DFT-PBE run on Pb5STe4 [I4/mmm], at a pressure of 0.5 GPa finished: volume = 33.5 Å³/atom
DFT-PBE run on InGaAs2 [Cm], Cm order with 44% unlike pairs finished: calculated band gap = 0.00 eV; vs expt.: Ga0.5In0.5As (alloy, F-43m): band gap = 0.72 eV (polycrystal, 300 K, direct, n = 5e16 to 2.5e18 cm-3, photoconductivity)
DFT-PBEsol run on PbSiO4 [I-4m2] finished: density = 6.791 g/cm³, mean distance to the nearest neighbour = 1.850 Å, lattice constant a = 3.816 Å, lattice constant c = 10.05 Å, mean distance from the Pb site to its 6 nearest neighbours = 2.126 Å
DFT-PBEsol run on MnFe2Co [Cmmm] finished: longest distance from Fe to its first shell of neighbours = 2.418 Å
SevenNet-0 (machine-learned potential) run on TiSiO4 [Pmma] finished: energy relative to the F-43m order = 23.28 meV/atom
rSCAN run on LuAlO3 [R3c], under biaxial strain of -0.8% in the (0001) plane finished: hole mass (harmonic mean over directions) = 1.729 m_e
DFT-PBEsol run on Be4SeTe3 [P-4m2] finished: hole mass (harmonic mean over directions) = 0.297 m_e, shear modulus (Hill average) = 42.99 GPa, Young's modulus (Hill average) = 105.4 GPa, elastic constant C11 = 128.5 GPa, elastic constant C12 = 21.22 GPa
PET-OMat-S (machine-learned potential) run on α-MnS [Fm-3m] (remark: not the ground state; without LO-TO splitting) finished: highest zone-center phonon frequency = 259 cm-1; vs expt.: highest zone-centre phonon = 185 cm⁻¹ (rock salt, infrared reflectance)
SevenNet-l3i5 (machine-learned potential) run on AgCu3O2 [R-3m] (remark: doubtful: it relaxed to a cell whose proportions differ from the given one's by over 8%) finished: volume = 14.5 Å³/atom
DFT-PBE run on Ta2WMoSi8 [Cmm2] finished: volume = 14.2 Å³/atom
DFT-PBEsol run on ZrWN2 [P-6m2] finished: formation energy = -1.09 eV/atom
DFT-PBEsol run on CaPbZrTiO6 [Pm], under biaxial strain of +3% in the (010) plane (remark: doubtful) finished: hole mass (harmonic mean over directions) = 1.698 m_e